First-principles data

compound; symmetry; case; lab value; method; remark; result
ZrNbAl; I4/mmm, no. 139; -; -; DFT-PBEsol; -; theoretical bandgap 0.00 eV
Tl2SiSe3; P-1; -; -; SevenNet-0 (machine-learned potential); -; lowest zone-center optical phonon frequency (negative if imaginary) 19.13 cm⁻¹
zinc metagermanate; P1̄, no. 2; -; -; DFT-PBEsol; -; "lowest zone-center optical phonon frequency (negative if imaginary) 72.63 cm⁻¹; average ε∞ 3.386; n_avg (long-wavelength limit, mean over directions) 1.840"
TiAgZnAl; F4̄3m, no. 216; -; -; DFT (r2SCAN); -; theoretical bandgap 0.00 eV
CoNbVO₆; P1, no. 1; -; -; vdW-DF-C09; -; net spin moment 0.33 μB per atom
Cu₃ZnGa₂; P4/mmm, no. 123; -; -; HSE12s; -; DOS within ~0.2 eV of EF 0.194 states/eV per atom
TaIr₂Cu; I4/mmm, no. 139; -0.8% biaxial strain parallel to (001); -; DFT-PBEsol; -; volume 14.2 Å3/atom
SrBeSbH; P3m1, no. 156; -1.5% strain applied along the [0001] axis; -; DFT (r2SCAN); -; lowest zone-center optical phonon frequency (negative if imaginary) 124.8 cm⁻¹
Rb₂CaCl₂I₂; I4/mmm, no. 139; -; -; LMBJ; -; hole effective mass (harmonic mean over directions) 2.101 m_0
Li₅AuCu₄; Cmmm, no. 65; -; -; hybrid DFT (HSE06); without LO-TO splitting; highest phonon wavenumber at q = 0 (without LO–TO splitting) 435 cm⁻¹
Ra₃SrCa₂Se₃Te₃; Cm, no. 8; -; -; DFT (r2SCAN); -; "average ε∞ 5.220; n_avg (long-wavelength limit, mean over directions) 2.285"
Ta₂PtAl₃; R3̄m, no. 166; -; -; DFT (r2SCAN); -; "a 5.148 Å; c 12.11 Å; density ρ 11.43 g/cm^3; average nearest-neighbour interatomic distance 2.645 Å"
TaNbPd; P4/nmm, no. 129; -; -; DFT-PBEsol; -; volume 16.6 Å3/atom
FeNi₂Te₄; C2/m, no. 12; +1% biaxial strain parallel to (001); -; DFT-PBEsol; -; lowest zone-center optical phonon frequency (negative if imaginary) 55.73 cm⁻¹
GaAl₃N₃P; Cm, no. 8; -; -; DFT-PBEsol; -; "DOS within ~0.2 eV of EF 0.046 states/eV per atom; G_VRH 73.79 GPa; VRH-averaged elastic modulus E 189.2 GPa; Poisson's ratio (Voigt–Reuss–Hill average) 0.282; HV (empirical estimate) 11.14 GPa; longitudinal wave speed cL in a polycrystal 8.201 km/s"
LiCu₂Si; Fm3̄m, no. 225; at 10 GPa; -; PET-OMAD-S (machine-learned potential); without LO-TO splitting; highest phonon wavenumber at q = 0 (without LO–TO splitting) 489 cm⁻¹
Hf3Ru2Pd; P4/mmm; -; -; MACE-MPA-0 (machine-learned potential); -; volume 17.5 Å3/atom
Ba₂Ag₂CoO₂Se₂; I4/mmm, no. 139; -; ordered moment 3.97 μB (for Co, 5 K, powder neutron diffraction); DFT-PBEsol; -; "DOS within ~0.2 eV of EF 0.421 states/eV per atom; DOS spin polarization near EF -77.87 %; maximum site-projected spin moment 2.002 Bohr magnetons"
PdCuSb₂; P3̄m1, no. 164; -; -; DFT (LDA); -; DOS within ~0.2 eV of EF 0.413 states/eV per atom
Ag₂ZrCl₆; R3̄, no. 148; -; -; r2SCAN+D3(BJ); -; theoretical smallest valence-to-conduction band gap at the same k-point 3.059 eV
Ta₂Mo₃; Fmmm, no. 69; -; -; DFT (r2SCAN); -; volume 16.5 Å3/atom
TiCuGe; P6̄2m, no. 189; -; -; r2SCAN-L; -; enthalpy of formation -0.37 eV/atom
MnNi₅; Cmmm, no. 65; -; -; DFT-PBEsol; -; volume 10.7 Å3/atom
Ag₂ZnSiSSe₃; Cm, no. 8; -1.6% biaxial strain parallel to (100); -; hybrid DFT (HSE06); -; "a 7.775 Å; unit-cell parameter b 7.735 Å; c 7.166 Å; density ρ 5.193 g/cm^3; average nearest-neighbour interatomic distance 2.323 Å; minimum first-shell distance around Se 2.278 Å"
TaNb₂Au₆Pb₃; Cmmm, no. 65; constrained to the TaNb₂Au₆Ga₃ lattice; -; DFT (r2SCAN); without LO-TO splitting; highest phonon wavenumber at q = 0 (without LO–TO splitting) 237 cm⁻¹
Be2Zn3CdSe2S2Te2; P1; -; -; WC; -; theoretical bandgap 1.32 eV
ordered Sn₀.₅Si₀.₅S₂; I4̄, no. 82; -; -; PET-OMAD-S (machine-learned potential); -; volume 24.8 Å3/atom
LiAgIn₂SeS₃; P1, no. 1; -; -; DFT-PBEsol; -; theoretical bandgap 1.07 eV
ordered TiPtS₁.₅Se₂.₅; Pm, no. 6; +2.25% strain along [001], no Poisson relaxation; -; PBEsol+DMFT; -; "maximum long-time d-shell magnetic moment in the paramagnetic phase 0.063 Bohr magnetons; largest instantaneous d-shell magnetic moment 1.453 Bohr magnetons"
IrWO₅; Amm2, no. 38; -; -; MACE-MPA-0 (machine-learned potential); -; volume 13.7 Å3/atom
quartz-type aluminum orthoarsenate; -; -; refractive index 1.596 (trigonal, at 589.6 nm); r2SCAN+D4; -; "lowest zone-center optical phonon frequency (negative if imaginary) 50.78 cm⁻¹; average ε∞ 2.599; n_avg (long-wavelength limit, mean over directions) 1.612; optical birefringence (extraordinary minus ordinary) 0.015"
Ti₅Ir; P4/mmm, no. 123; -; -; DFT (LDA); -; DOS within ~0.2 eV of EF 1.290 states/eV per atom